DFT results

compound; space group; case; theory; remark; result; experiment
K2BeO2; P2_1/c; -; DFT-PBEsol; -; "a-axis lattice constant 7.034 angstrom; unit cell dimension b 5.734 angstrom; c-axis lattice parameter 10.46 angstrom; crystal density 2.505 g/cc; mean NN distance 1.970 angstrom; lattice angle β of the conventional cell 131.4 deg"; a = 7.09 Å (X-ray diffraction, on the paper's own axes)
La3Co2Ni4; C2/m; (010) facet, 5.9 Å thin film; DFT-PBEsol; doubtful: the cell isn't fully relaxed; work function φ 3.32 eV; -
L12 Pd3Sn; Pm-3m; Sc substituting for Pd, 1 in 24; DFT-PBEsol; -; ΔE_sub -1.07 eV; -
YScIr; Pnma; (010) facet, 12.7 Å thin film; PET-OMAD-S (machine-learned potential); -; surface energy 1.22 J/m²; -
BeZnGe2As4; I-4; -; DFT (LDA); -; calculated Eg 0.53 eV; -
V7Mo2; C2/m; (100) facet, 9.0 Å thin film; HISS; -; work function φ 3.73 eV; -
HfPdIn; P-62m; (10-10) facet, 6.6 Å thin film; DFT-PBEsol; -; surface energy 1.89 J/m²; -
Cr4SnS8; F-43m; (001) facet, 5.0 Å thin film; DFT-r2SCAN; -; ionization potential 5.41 eV; -
IrPt; R-3m; (10-11) facet, 7.1 Å thin film; MGGAC; -; calculated Eg 0.00 eV; -
Zr2Si; I4/mcm; Sr substituting for Zr, 1 in 16; PET-OMat-S (machine-learned potential); -; ΔE_sub 2.93 eV; -
TiAgZnIn; P4mm; (110) facet, 8.4 Å thin film; r2SCAN+SOC; -; work function φ 4.27 eV; -
Al5P2As2Sb; Cm; -; WC; -; calculated minimum direct band gap 0.985 eV; -
Ga8P7As; R3; -; DFT-r2SCAN; -; "a-axis lattice constant 9.506 angstrom; c-axis lattice parameter 11.64 angstrom"; -
ZnInAlTe4; I-4; Tl at the In position, 1/8 substitution; DFT-r2SCAN; -; ΔE_sub 0.87 eV; -
K2CaSnO4; P2/m; Cl at the O position (next to 1 Ca and 2 Sn), 1/16 substitution; TASK; -; "calculated widest gap in the density of states around EF 3.402 eV; calculated energy of the lowest unoccupied state relative to the highest occupied state 0.000 eV"; -
Zr2ScFe2Cu; I4mm; -; DFT-PBEsol; doubtful: the average over energy may be far from the value at the Fermi level itself, and can even change the other way; DOS near EF (about ±0.4 eV) 0.739 states/eV per atom; -
Cu8In; I4/mmm; -; PET-OMat-S (machine-learned potential); -; bulk modulus K 126 GPa; -
Hf4AuS8; F-43m; (001) facet, 15.6 Å thin film; DFT-PBEsol; -; work function φ 4.60 eV; -
InGa2As3; P-4m2; neutral Ga interstitial, 24-site supercell, all Δμ = 0 relative to the elemental phases; DFT-HSE06; doubtful: it includes the strain energy of another functional's geometry; defect formation enthalpy ΔHf 2.98 eV; -
SrPtH4; Immm; neutral Cu interstitial, 36-site supercell, all Δμ = 0 relative to the elemental phases; DFT-HSE06; doubtful: it includes the strain energy of another functional's geometry; defect formation enthalpy ΔHf 1.40 eV; -
TaRuPt2; P4/mmm; Mo at the Ta position, 1/8 substitution; DFT-r2SCAN; -; ΔE_sub 2.03 eV; -
hexagonal Sb2Te; -; Be at the Sb position (site 1 of 3), 1/24 substitution; rVV10; -; DOS near EF (about ±0.4 eV) 0.206 states/eV per atom; -
MgTi; P4/nmm; (101) surface, 16.4 Å film; DFT-HSE06; -; calculated Eg 0.00 eV; -
Mg4ZnSn3; P4/mmm; (110) facet, 9.1 Å thin film; HISS; doubtful: it includes the strain energy of another functional's geometry; surface energy 0.55 J/m²; -
W2SeTe3; P2/m; sheet, 4 layers; r2SCAN+rVV10; -; conduction-band effective mass 0.49 m0; -
RhGaSe3; -; neutral vacancy on the Se sublattice (next to 1 Ga and 3 Rh) in a sheet, supercell of 20 atoms; DFT (LDA); doubtful; electron affinity 4.74 eV; -
GeSiO4; Pc; -; SevenNet-0 (machine-learned potential); -; ΔHf -2.25 eV atom⁻¹; -
Rb4SeTe; R-3m; -; DFT-HSE06; -; calculated minimum direct band gap 2.657 eV; -
WMoSi4C6; P3m1; neutral vacancy on the C sublattice (site 5 of 6), 48-site supercell, all Δμ = 0 relative to the elemental phases; PET-OMat-S (machine-learned potential); -; defect formation enthalpy ΔHf 1.57 eV; -
Pb2CdO2Cl2; C2/m; two-dimensional structure, 2 layers thick; rev-vdW-DF2; -; reciprocal of the direction-averaged inverse hole effective mass 1.775 m0; -
Pb4Sn3S4Se3; Cm; -; DFT-PBEsol; -; "a-axis lattice constant 7.245 angstrom; unit cell dimension b 4.187 angstrom; c-axis lattice parameter 24.07 angstrom"; -
ZrTi3Pd12; P-3m1; -; rev-vdW-DF2; doubtful: it includes the strain energy of another functional's geometry; formation energy referenced to the P63/mmc phases of TiPd3 and ZrPd3 7.751 meV per atom; -